Crystal	Space group	Case	experimental value	Functional	Result
jacobsite (MnFe2O4)	-	-	bulk modulus = 185 GPa (spinel)	r²SCAN+rVV10	bulk modulus 175 GPa
rock-salt SmTe	Fm-3m, cubic	4f electrons in the valence	bulk modulus = 40 GPa (298 K)	r²SCAN0	bulk modulus 36 GPa
hexagonal Co2Al5	P6_3/mmc, hexagonal	-	formation enthalpy = -70 kcal/mol (298 K)	BEEF-vdW	heat of formation -0.43 eV per atom
tetragonal CsInCl3	I4/m, tetragonal	on the r2SCAN+rVV10 structure	optical gap = 3.0 eV (charge-ordered distorted double perovskite, 300 K, optical absorbance)	DD-RSH-CAM with spin-orbit coupling	computed Eg^dir 3.72 eV